Calculated properties

With r²SCAN, we obtain for Cs2HfF6 (P-3m1) an E_f of -3.7 eV per atom. With PBE+D3, we obtain for stibnite antimony sulfide (remark: the highest polar mode's) a zone-center TO phonon frequency of 325 cm⁻¹. With HSE06, we obtain for baryte (barium sulfate) a lattice constant a of 8.909 angstrom, a b-axis lattice constant of 5.506 angstrom and a c of 7.196 angstrom. Experiment gives it a = 8.88 Å (oP24, on the paper's own axes). Calculations on HoFeO3 (holmium orthoferrite) (Pnma, #62) with HSE06 (remark: in its own antiferromagnetic order; 4f moments left out) yield a net magnetization of 0.0 Bohr magnetons per atom. As measured, it has a saturation moment per atom of 0.0082 μB (orthoferrite, in a saturating field, weak ferromagnetic moment of canted antiferromagnet). Calculations on Cs2CuCl4 (cesium tetrachlorocuprate(II)) (Pnma, #62) with HSE06+D3 yield a net magnetization of 0.1 Bohr magnetons per atom. When Cs2CuCl4 (tetragonal layered, I4/mmm) is measured, the saturation moment per atom is 0.1557 μB (in the basal plane, 2 K, SQUID magnetization). With HSEsol, we obtain for CaCu5-type lanthanum pentanickel (P6/mmm, #191) an E_f of -0.3 eV per atom. As measured, it has a formation enthalpy of -161.4 kJ/mol, or -0.2788 eV/atom (298 K, Al solution calorimetry). Calculations on α-Al2O3 (R-3c) (on the r2SCAN structure) with r2SCAN with independent particles and G0W0's gap, where absorption reaches 1 per μm yield a calculated optical bandgap of 9.67 eV. Experimentally, Al2O3 (R-3c) has an optical gap of 8.8 eV (corundum (alpha), 300 K, optical spectroscopy). Calculations on SrB4O7 (Pmn21) with PET-OMat (a learned potential that was trained on PBE), at its own relaxed structure and not DFT's yield a volume per atom of 9 Å³/atom. In experiments on it, the volume is 8.37 Å³/atom (diffraction). With revTPSS, we obtain for HoPt3 (Pm-3m, #221) an E_f of -1.0 eV per atom. With revPBE+D3, we obtain for EuSe2 (europium diselenide) (I4/mcm, #140) a volume per atom of 25 Å³/atom. With rVV10, we obtain for matlockite-type bismuth oxide bromide an E_f of -1.2 eV per atom. Experimentally, it has a formation enthalpy of -297 kJ/mol. With PBE+D3, we obtain for rutile-type manganese difluoride (remark: D3 may have made this false) a volume per atom of 13 Å³/atom. As measured, it has a volume of 13.11 Å³/atom (diffraction). Calculations on TlSe-type thallium indium ditelluride with r2SCANh yield a calculated VBM–CBM gap of 1.4 eV. Experiment gives it a band gap of 0.86 eV (indirect). With r2SCAN+D4, we obtain for TbN (Fm-3m) a compression modulus of 174 GPa. In experiments on it, the bulk modulus is 176 GPa (high-pressure X-ray powder diffraction to 43 GPa). With an optimally tuned hybrid with spin-orbit coupling, we obtain for orthorhombic silver(I) chromate (r2SCAN-optimized structure) a calculated minimum direct energy gap of 3.34 eV. With BLYP, we obtain for 6H-Ba3ZnSb2O9 a high-frequency dielectric constant of 4.33.